First-principles data

Compound	Space group	Case	Theory	Remark	Mean atomic volume [A^3/atom]	lab value
monoclinic Zr2TiWN4	#12	-	SevenNet-l3i5 (machine-learned potential)	-	11.2	-
Nb2VSe4Te2	P3m1	-	rev-vdW-DF2	-	23.6	-
orthorhombic La4PdAg3	#25	biaxial ε_∥ = -0.75%, (001) plane	r2SCAN	-	27.9	-
Ru6HfGe4	P-6m2	-	vdW-DF2	-	16.6	-
tetragonal Li2CuPS4	#121	-	vdW-DF-cx	-	18.6	-
hexagonal CsCuSe	#194	-	HSE06	-	28.9	-
tetragonal FeGa3 (iron trigallide)	#136	+0.75% strain applied along the [100] axis	r2SCAN	-	15.6	unstrained FeGa3 (P42/mnm): volume 16.12 Å³/atom (diffraction)
trigonal MoTa3Co7Cu	#156	-	PET-OMat-S (machine-learned potential)	-	12.6	-
orthorhombic AgZnCdTlS4	#39	-	HSE06	-	24.1	-
orthorhombic PtNi2Cu3	#38	-	PET-OMat-S (machine-learned potential)	-	12.2	-
trigonal Ga2Al2As3Sb	#156	-	r2SCAN	-	24.3	-
cubic Ba6ZrO8	#225	-	rigid-ion Morse (force field)	-	21.1	-
tetragonal BaCoGa6	#123	-	SevenNet-l3i5 (machine-learned potential)	-	19.7	-
tetragonal Zr5Rh4Co	#123	-	PET-OMat-S (machine-learned potential)	-	17.5	-
hexagonal Cu2SnSb	#187	-	TPSS	-	19.0	-
Rh2Pt4In7Sn	Pm	+0.8% uniaxial strain along [100]	PBEsol	-	20.5	-
LaLuCl2Br4	C2	-	HSE06+D3	-	37.1	-
half-Heusler LuNiSb	#216	-	AM05+U	-	19.2	volume 20.04 Å³/atom (diffraction)
NiV2Se6	C2/m	-	rVV10	-	20.6	-
trigonal Zn2MnO3	#164	-	PBEsol	-	10.0	-
Sr2Ti2Sb2OF2	I4/mmm	-1% biaxial strain in the (001) plane	SevenNet-0 (machine-learned potential)	-	19.9	-
Ba3Y4O9	R3	-	PET-MAD-S 1.6 (machine-learned potential)	doubtful	17.1	-
monoclinic Pb2Sn3O8	#12	-	PBEsol	-	15.5	-
trigonal Nb2C (niobium hemicarbide)	#164	biaxial ε_∥ = +0.75%, (10-10) plane	AM05	-	14.0	-
ilmenite-type zinc tin trioxide	#148	+0.5% strain applied along the [0001] axis	PET-OMat-S+D3(BJ) (machine-learned potential)	-	11.7	-
triclinic Fe2P2N3Br3	#1	-	rVV10	-	20.5	-
tetragonal Ge3Sn2Se5	#139	-	PET-OMat-S (machine-learned potential)	-	25.3	-
Ba2ZrSnO6	P4/mmm	-	MACE-MPA-0 (machine-learned potential)	-	15.0	-
4H-ZnS	P63mc	started as P63mc	Stillinger-Weber (force field)	-	19.8	volume 19.81 Å³/atom (4-layer polytype, diffraction)
rhombohedral SnSc6Te10	#166	biaxial ε_∥ = +3%, (0001) plane	r2SCAN+D3(BJ)	-	31.4	-
monoclinic FePd4Ni4	#12	biaxial ε_∥ = -2%, (100) plane	EAM (force field)	-	12.7	-
tetragonal HfTiZr2Ta4Ge4	#99	-	r2SCAN	-	18.2	-